Calculated properties

r2SCAN meta-GGA predicts that the chalcopyrite AgGaS₂(110) surface (I-42d) (8.0 Å film) has a surface energy of 0.45 J/m2.

revTPSS predicts that a neutral Sn-on-Bi antisite in SnBiSbTe4 (R3m) (28-atom cell) has a calculated energy gap between occupied and unoccupied states of 0.000 eV.

PBE+D3(BJ) gives an atomically thin sheet of trigonal VS₂ (P-3m1) (1 layer) a nearest-neighbor distance averaged over all atoms of 2.338 Å, an out-of-plane distance between the outermost atoms of 2.955 Å and a cell length a of 3.137 Å.

r2SCAN+rVV10 gives the cubic Ba₂YNbO₆(110) surface (Fm-3m) (9.0 Å film) an IP of 5.52 eV.

revPBE gives trigonal Al₂NP (P3m1) (remark: doubtful: it includes the strain energy of another functional's geometry) an enthalpy of formation of -0.61 eV atom⁻¹.

DFT-LDA gives the point defect Mo_Te[0] (next to 3 Mo) in trigonal ordered W₀.₅Mo₀.₅STe (P3m1) (24-atom cell, from the pure elements) (remark: doubtful: it includes the strain energy of another functional's geometry) an E_form of 4.29 eV.

r2SCAN meta-GGA gives the point defect S_Sb[0] in triclinic BiSbS₃ (P-1) (30-atom cell) a calculated widest gap in the density of states around EF of 0.738 eV and a calculated energy gap between occupied and unoccupied states of 0.000 eV.

DFT (PBEsol) gives CaCo2S4 (Fd-3m) an enthalpy of formation of -0.77 eV atom⁻¹.

DFT (PBE) gives the orthorhombic HfZr₂Ni₃Al₃(010) surface (Amm2) (17.8 Å film) a mean density of states in a window of roughly ±0.2 eV centred on EF of 0.628 states/eV per atom.

DFT (PBE) predicts that tetragonal SrAgNiAs₂ (I-4m2) (under +2% of biaxial strain in the (001) plane) has a mean density of states in a window of roughly ±0.4 eV centred on EF of 0.401 states/eV per atom.

In the lab, LiInSe2 (Pna21) shows a band gap of 2.83 eV (300 K, UV-vis-NIR transmission). PBE0@PBE predicts that orthorhombic LiInSe₂ has a calculated E_gap of 3.13 eV.

DFT (PBEsol) gives trigonal Si₇C (P3m1) a calculated E_gap of 0.00 eV.

MACE-MPA-0 (machine-learned potential) gives the point defect Oᵢ[0] in rock-salt ZrN (Fm-3m) (32-atom cell, Zr-rich) an E_form of -0.27 eV.

RPBE+D3 predicts that rhombohedral ordered InAl₀.₅Ga₀.₅O₃ (R3) has an average electron effective mass of 0.22 m0.

revPBE gives a (100) film of Ba4Sr (about 11 Å thick ({210} on the underlying cubic axes), with Ca for the outermost Ba) a vacuum work function of 1.07 eV.

DFT (PBE) predicts that the point defect Ru_Ir in cubic Ba₂CaIrO₆ (Fm-3m) (1 in 4) (remark: not the ground state; doubtful) has a substitutional energy of -0.67 eV.

PET-MAD-S 1.6 (machine-learned potential) gives rhombohedral ordered Al₂As₀.₇₅P₀.₂₅Bi (R3m) an atomic volume of 27.0 Å^3/atom.

DFT-LDA gives orthorhombic HfTa₂Ge₆ (C222) a mean density of states in a window of roughly ±0.4 eV centred on EF of 0.283 states/eV per atom.

DFT-LDA gives an atomically thin sheet of triclinic As₂S₃ (P-1) (1 layer) (remark: doubtful) an average electron effective mass of 1.47 m0.

PET-MAD-S 1.6 (machine-learned potential) gives orthorhombic HfTiCSi (Pmc2₁) a compression modulus of 181 GPa.

Experimentally, Mo (Im-3m) has a shear modulus of 125 GPa (polycrystal, 293 K), a Young's modulus of 317 GPa (bcc, 294 K), a C11 of 459 GPa (single crystal, 298 K), a C12 of 163 GPa (body-centered cubic, quoted earlier experiment), a C44 of 109 GPa (body-centered cubic, quoted earlier experiment) and a Poisson's ratio of 0.293 (fiber). MACE-MPA-0 (machine-learned potential) gives Mo a Voigt–Reuss–Hill shear modulus of 109.4 GPa, an E_VRH of 293.5 GPa, an elastic stiffness coefficient c11 of 515.8 GPa, an elastic stiffness coefficient c12 of 202.8 GPa, an elastic stiffness coefficient c44 of 85.86 GPa and a ν_VRH of 0.341.

rev-vdW-DF2 predicts that the orthorhombic Hf₂TiN₃(001) surface (Immm) (18.7 Å film) has a mean density of states in a window of roughly ±0.2 eV centred on EF of 0.488 states/eV per atom.

PET-OMAD-S (machine-learned potential) gives orthorhombic ordered W₀.₅Mo₀.₅N (Pnnm) an atomic volume of 9.9 Å^3/atom.

HSE06@PBE predicts that the triclinic ordered PbSe₀.₅Te₀.₅(001) surface (P-1) (7.3 Å film) has a CBM depth below vacuum of 3.74 eV.